Simulation summary

At the r2SCAN meta-GGA level, W4O11 (tungsten oxide) (P2/m) shows a compression modulus of 133 GPa.
At the HSE06 (on a learned potential's structures, which DFT didn't relax again where its forces were small, with any size correction from that potential's own relaxations, and in HSE06's lattice) level, HfGeO4 (I41/a) (ion: H, by: interstitial, directions: 3) shows a HSE06-calculated migration energy E_m for 3D diffusion of H_i of 0.56 eV.
Experimentally, ZnP2 (P41212) has a volume of 19.99 Å³/atom (diffraction). At the r2SCAN meta-GGA level, ZnP2 (Pna21) shows a volume per atom of 19.7 Å³ per atom.
According to r2SCAN meta-GGA, BaCa10Y2Hf16Cu6Te12Se (P4/mmm) has a volume per atom of 26.1 Å³ per atom.
At the r2SCAN meta-GGA level, LaSc18Hf5N24 (lanthanum scandium hafnium nitride) (P-3m1) shows an E_surf for the lowest-energy termination of the most easily formed face of 1.26 J/m2 and a work function of the most stable termination of the lowest-energy surface of 1.90 eV.
According to r2SCAN meta-GGA, the (021) surface of ReRu2Ir (Cmcm) has a work function Φ of 4.51 eV.
At the r2SCAN meta-GGA level, BaGe (P21/c) shows a D_calc of 5.33 g/cm³, an energy relative to the most stable decomposition products of 61 meV/atom and an E_coh of 3.62 eV/atom.
At the r2SCAN+rVV10 level, a neutral vacancy on the Mo sublattice (V_Mo) in Ge2NbMo2Te5 (I-42m) (Mo-rich) shows a formation energy of 2.23 eV.
According to r2SCAN+U+rVV10, VSbO5 (Pnma) has a compression modulus of 67 GPa.
According to r2SCAN+rVV10, PdAlTe2 (P-3m1) has an E_f of -0.39 eV/atom.
At the r2SCAN meta-GGA level, the V-Os-Ir-Zn compound VOsIrZn (P4/nmm) shows a shear modulus G of 131 GPa and an E of 339 GPa.
At the GGA-PBEsol level, U3Hf5C8 (uranium hafnium carbide) (C2/m) shows a magnetic moment of 0.00 μB per atom.
At the HSE06 hybrid DFT level, rubidium lead bromide (Cmcm) shows a calculated direct band gap of 3.64 eV and a calculated band gap with SOC of 2.75 eV.
At the r2SCAN meta-GGA level, Li2Sn2Te3 (lithium tin telluride) (P-3m1) shows a compression modulus of 36 GPa.
At the HSE06 hybrid DFT level, Ba2AgAsS (P63/mmc) shows a calculated direct band gap of 1.31 eV and a calculated band gap with SOC of 0.94 eV.
According to r2SCAN+rVV10, a Zn2GeSiP4(1 0 2) slab (I-4) has a γ_surf of 1.13 J/m2.
According to r2SCAN+U, Zn2Fe3RhO8 (Cm) has a highest magnetic moment on any atom of 3.96 μB, a μ_0M_s of 0.39 T and an energy gain of the FM state over the most stable alternative spin configuration of -114 meV per magnetic atom.
At the r2SCAN meta-GGA level, TlMgB5O10 (P2_1/c) shows a magnetic moment of 0.00 μB per atom.
At the r2SCAN meta-GGA level, a (1 0 0)-oriented surface of Ta-Re compound TaRe (Pm-3m) shows a γ_surf of 3.76 J/m2.
According to r2SCAN+D4, CuGa2O3(OH) (Pmn21) has an E_f of -1.64 eV/atom.
According to r2SCAN meta-GGA, ZrTaSi2AsSe (P4/nmm) has a magnetic moment of 0.00 μB per atom.
According to derived from HSE06, and from the study of doping limits (r2SCAN+rVV10, against HSE06's band edges), LiAlSi2P4 (I-4) has a doping-limit window width of 1.06 eV.
At the a learned potential, on a structure that the potential relaxed and DFT didn't level, Ti8B16H (P3m1) shows a MLIP-relaxed volume (no DFT relaxation) of 8.19 Å³ per atom, a MLIP formation energy (MLIP-relaxed structure, no DFT relaxation) of -0.946 eV/atom and an energy relative to competing phases from a machine-learning potential, on a geometry optimized with the potential but not with DFT of 63 meV/atom.
According to r2SCAN+rVV10, double perovskite strontium magnesium tungstate (I4/m) has a volume per atom of 12.2 Å³ per atom.
According to r2SCAN+rVV10, a Mg3TeSe2(0 1 0) slab (Cc) has an ionization energy of 6.35 eV.
At the HSE06 hybrid DFT level, Sc2HfO5 (scandium hafnium oxide) (Cmcm) shows a calculated direct band gap of 6.71 eV, a D_calc of 5.40 g/cm³ and an energy relative to the most stable decomposition products of 0 meV/atom.
According to HSE06 hybrid DFT, Sc2Ga4O9 (P-3c1) has a min[E_CB2(k) − E_CB1(k)] for k near the CBM (HSE06, up to 5 eV) of 1.15 eV.
At the r2SCAN+rVV10 level, K2NiF4-type Rb2MgF4 (I4/mmm) shows a compression modulus of 52 GPa.
At the r2SCAN+U, at the ground state's structure level, Gd8Lu4Al17Si3O45N3 (P1) shows an estimated depth of the Ce³⁺ 5d level below the conduction band edge of 0.53 eV.
At the r2SCAN meta-GGA level, PbSbF7 (P21/c) shows a magnetic moment of 0.00 μB per atom.
At the r2SCAN meta-GGA level, TaMo2Sb (tantalum molybdenum antimonide) (P4/nmm) shows a volume per atom of 19.2 Å³ per atom.
According to r2SCAN+U+rVV10, Ni5Mo9O32 (nickel molybdenum oxide) (P2) has a D_calc of 5.43 g/cm³ and an energy relative to the most stable decomposition products of 43 meV/atom.